{"formula": "W2Ga2Al7", "sg": "C2/m", "xc": "r²SCAN", "lattice constant a [Å]": 7.042, "lattice constant b [Å]": 8.150, "lattice constant c [Å]": 6.552, "density [g/cm³]": 6.562, "mean distance to the nearest neighbour [Å]": 2.588, "β of the conventional cell [°]": 110.5}
{"formula": "LiO(11-20) surface", "sg": "#187", "case": "4.7 Å film", "xc": "HSE06", "ionization energy [eV]": 4.7}
{"formula": "MoWTaSe6", "sg": "#8", "case": "neutral antisite Mo on the Se sublattice (Mo_Se) (site 3 of 6), 27-atom cell", "xc": "HSE12", "density of states within about 0.4 eV of the Fermi level [states/eV per atom]": 0.208}
{"formula": "Ag3PdLa4", "sg": "#123", "case": "Pt at the Ag position (Pt_Ag) (14-fold site), 1 in 12", "xc": "PBEsol", "density of states within about 0.4 eV of the Fermi level [states/eV per atom]": 0.965}
{"formula": "ZnAgCr4Se8", "sg": "#119", "case": "I at the Se position (I_Se) (next to 1 Ag and 3 Cr), 1 in 16", "xc": "HSE06", "density of states within about 0.4 eV of the Fermi level [states/eV per atom]": 0.180, "spin polarisation near the Fermi level [%]": 47.12, "net spin moment of the cell [μB]": 23.09, "largest spin moment on one atom [μB]": 3.154}
{"formula": "HfAsP", "sg": "#129", "case": "Zr at the Hf position (Zr_Hf), 1 in 8", "xc": "optB88-vdW", "remark": "doubtful: it includes the strain energy of another functional's geometry", "substitution energy [eV]": -0.1}
{"formula": "V3WSe8", "sg": "#8", "case": "2D form, 1 layer", "xc": "HSEsol", "largest spin moment on one atom [μB]": 1.398}
{"formula": "Ru3Ca2O8", "sg": "#1", "case": "Ir at the Ru position (Ir_Ru) (site 2 of 3), 1 in 6", "xc": "SCAN", "remark": "doubtful: it includes the strain energy of another functional's geometry", "substitution energy [eV]": 1.2}
{"formula": "PbNiNa2O4", "sg": "#10", "case": "neutral antisite Pb on the Ni sublattice (Pb_Ni), 32-atom cell", "xc": "PBEsol+DMFT", "largest lasting moment of a d shell in the paramagnet [μB]": 1.885, "largest instantaneous moment of a d shell [μB]": 1.919}
{"formula": "FeAl", "sg": "Pm-3m", "xc": "LDA", "density of states within about 0.4 eV of the Fermi level [states/eV per atom]": 1.238, "spin polarisation near the Fermi level [%]": -48.33, "largest spin moment on one atom [μB]": 0.660, "experimental value": "ordered moment = 0 μB (for Fe)"}
{"formula": "Mg4Pd5Au", "sg": "P4/mmm", "case": "(110) surface, 9.1 Å film", "xc": "r²SCAN", "mean distance to the nearest neighbour [Å]": 2.672, "distance between the film's outermost nuclei [Å]": 7.452, "shortest distance between two atoms [Å]": 2.626}
{"formula": "Ga2Ir3Fe(101) surface", "sg": "#123", "case": "8.5 Å film", "xc": "HSE06", "theoretical band gap [eV]": 0.0}